Formula	Space group	System	Functional	Remark	Result	expt.
Cu2GaAlO4	C2/m	neutral Cu vacancy, under +2.4% of biaxial strain in the (10-10) plane, 32-atom cell	r2SCAN0	-	theoretical largest eigenvalue gap in the neighborhood of the Fermi level 1.849 eV; theoretical energy separation between the highest filled and lowest empty states 0.000 eV; net μ$_{spin}$ per cell 1 μB; maximum local spin moment 0.384 μB	undoped CuAl0.5Ga0.5O2 (alloy, R-3m): band gap = 2.84 eV (optical absorption)
sulphur (S)	P3$_{2}$21	-	TPSS	-	theoretical largest eigenvalue gap in the neighborhood of the Fermi level 2.584 eV; theoretical energy separation between the highest filled and lowest empty states 2.584 eV	S (orthorhombic, Fddd): band gap = 2.6 eV
Cd2HgZnTe4	I-4	Ga substituting for Hg, 1 in 4	PBE+D3(BJ)	-	theoretical largest eigenvalue gap in the neighborhood of the Fermi level 0.366 eV; theoretical energy separation between the highest filled and lowest empty states 0.000 eV	-
Ga4 S1 Se1 Te2	-	Ge substituting for Ga (next to 1 Ga, 1 S and 2 Te) in a sheet, Ge doping level: 6.25%	DFT (PBEsol)	-	theoretical largest eigenvalue gap in the neighborhood of the Fermi level 1.341 eV; theoretical energy separation between the highest filled and lowest empty states 0.000 eV	-
Ga1 In1 N2	R$\bar{3}$m	Pb substituting for In, 1 of 7 replaced	DFT (PBE)	-	theoretical largest eigenvalue gap in the neighborhood of the Fermi level 0.304 eV; theoretical energy separation between the highest filled and lowest empty states 0.000 eV	In0.5Ga0.5N (alloy, wurtzite, P63mc): band gap = 1.75 eV (film, 295 K, optical absorption)
Ga3 In1 P4	R3m	-	revPBE+D3(BJ)	-	theoretical largest eigenvalue gap in the neighborhood of the Fermi level 1.287 eV; theoretical energy separation between the highest filled and lowest empty states 1.287 eV	-
Al2 Ga2 O8 Si1	C2/m	neutral vacancy on the O sublattice (next to 1 Al and 3 Ga), cell size N$_{atoms}$ = 39	DFT-LDA	-	theoretical largest eigenvalue gap in the neighborhood of the Fermi level 2.864 eV; theoretical energy separation between the highest filled and lowest empty states 2.864 eV	-
boron subphosphide (B$_{6}$P)	R$\bar{3}$m	neutral vacancy on the P sublattice, cell size N$_{atoms}$ = 28	PBE+D3(BJ)	doubtful	theoretical largest eigenvalue gap in the neighborhood of the Fermi level 0.421 eV	undoped B6P (boron carbide type, R-3m): band gap = 3.3 eV (300 K, indirect, E perpendicular to c, optical absorption)